LDA+SOC predicts that LiLuSTe (P3m1) has a calculated smallest direct gap of 2.081 eV.
r²SCAN predicts that K2TaNbO6 (Imm2) (+2% (010) biaxial strain) has a calculated smallest direct gap of 2.808 eV.
DD-r2SCANH predicts that Ra4SrO5 (I4/m) (using the Ba4SrO5 cell parameters) has a calculated smallest direct gap of 4.097 eV.
PBEsol predicts that CsLiI2 (P4/nmm) has a calculated smallest direct gap of 3.950 eV.
HSE06 gives BaSeO3 (P21/m) a calculated smallest direct gap of 5.299 eV.
TPSSh predicts that MgZnO2 (P63mc) (under 1.5 GPa pressure) has a calculated smallest direct gap of 2.701 eV. Experiment gives MgZnO2 (alloy, P63mc) a band gap of 4.5 eV (film).
GLLB-SC gives zinc blende AlAs ((001) plane strained biaxially by +1.5%, remaining dimensions unchanged) a calculated smallest direct gap of 3.031 eV. In experiments on unstrained AlAs (zincblende, F-43m), the smallest direct gap is 2.95 eV (300 K).
HSEsol gives perovskite KMgF3 (Pm-3m) (+1.12% shear strain between [001] and [110]) a calculated smallest direct gap of 9.837 eV, an E_strained − E_unstrained of 0.247 meV/atom and a shear component of the stress tensor of 0.561 GPa.
r²SCAN predicts that AgP2 (P21/c) ((100) plane strained biaxially by +2%, remaining dimensions unchanged) has a calculated smallest direct gap of 0.897 eV.
HSE06 predicts that In3Al2GaSb6 (P31m) (-0.75% biaxial strain in the (0001) plane) has a calculated smallest direct gap of 0.814 eV, an E_strained − E_unstrained of 1.261 meV/atom and an average in-plane stress (σ_xx + σ_yy)/2 (tensile > 0) of -0.850 GPa.
MS-PBEl predicts that ZnTiF6 (Fm-3m) (-1.5% biaxial strain in the (001) plane) has a calculated smallest direct gap of 4.591 eV.
PBEsol predicts that CuScSe2 (P3m1) (remark: doubtful: it relaxed to a cell whose proportions differ from the given one's by over 8%) has a calculated smallest direct gap of 1.309 eV.
rMGGAC gives InGa2AlP4 (R3m) (using the InGa2AlAs4 cell parameters) (remark: doubtful: the run may have ended in a false, metastable or unconverged electronic or spin state) a calculated smallest direct gap of 1.892 eV.
r²SCAN predicts that ScAlO3 (P21/m) (-3% (100) biaxial strain) has a calculated smallest direct gap of 5.543 eV.
HSE06 gives Al5P3As2 (R3m) a calculated smallest direct gap of 3.136 eV.
revTPSS gives MgSb2C2 (P-3m1) (remark: doubtful: the gap is so narrow that the bands may be crossed or inverted) a calculated smallest direct gap of 1.788 eV.
evGW0@r2SCAN gives K2SnBr4 (C2/m) a calculated smallest direct gap of 4.366 eV.
HSE06 gives SrCaNI (P-3m1) a calculated smallest direct gap of 3.124 eV.
DD-r2SCANH gives KScSe2 (P-3m1) a calculated smallest direct gap of 3.318 eV.
M06-HF predicts that Ga5P3As2 (Imm2) has a calculated smallest direct gap of 6.173 eV. As measured, GaP0.6As0.4 (alloy, F-43m) has a smallest direct gap of 2.16 eV (polycrystal, 1e+17 carriers per cm³, 300 K, electroreflectance).
PBEsol gives K3NaMoWO8 (P3m1) a calculated smallest direct gap of 4.644 eV.
PBEsol gives Ga2AlInAs3Sb (Cm) (+1% (100) biaxial strain) (remark: doubtful: the gap is so narrow that the bands may be crossed or inverted) a calculated smallest direct gap of 0.080 eV.
PBE0+SOC gives Sr4N2HI (R-3m) a calculated smallest direct gap of 3.615 eV, a G_H of 28.82 GPa, a Hill Young's modulus E_H of 70.95 GPa, a second-order elastic constant C11 of 97.89 GPa, a second-order elastic constant C12 of 29.43 GPa and a second-order elastic constant C13 of 19.64 GPa.
HSE06 predicts that AsInO3 (Pna21) has a calculated smallest direct gap of 3.799 eV.
MN15-L predicts that chalcopyrite ZnSiAs2 has a calculated smallest direct gap of 1.391 eV. Experimentally, ZnSiAs2 (I-42d) has a smallest direct gap of 2.12 eV (chalcopyrite, 300 K, A transition, pseudodirect material).
r²SCAN gives BaHfIrAl (F-43m) a calculated smallest direct gap of 0.910 eV.
HSE06 gives PbSi5 (C2/m) a calculated smallest direct gap of 0.526 eV, a direction-averaged hole mass m_h (harmonic mean) of 0.165 m_e, a G_H of 53.74 GPa, a Hill Young's modulus E_H of 131.6 GPa, a ν_VRH of 0.224 and an aggregate compressional wave velocity V_P of 5.980 km s⁻¹.
HSE06 predicts that FrCs3I4 (Cmmm) (using the FrCs3Br4 cell parameters) has a calculated smallest direct gap of 5.163 eV.
LDA gives MgZn3S3Te (P3m1) (remark: doubtful: the gap is so narrow that the bands may be crossed or inverted) a calculated smallest direct gap of 0.030 eV.
N12-SX predicts that Ru2Ge3 (P-4c2) ((001) plane strained biaxially by +3%, remaining dimensions unchanged) has a calculated smallest direct gap of 0.875 eV. As measured, unstrained Ru2Ge3 (tetragonal high-temperature phase, P-4c2) has a band gap of 0.34 eV (high-temperature phase, gap derived from resistivity, resistivity vs temperature).
LDA predicts that SbVO4 (I41/amd) has a calculated smallest direct gap of 1.574 eV.
HSE06 gives α-SnS (Pnma) (under 4.5 GPa pressure) a calculated smallest direct gap of 1.129 eV. As measured, SnS (orthorhombic puckered-layer (Pmcn), Pnma) at ambient pressure has a smallest direct gap of 1.28 eV (300 K, polarized reflection/transmission).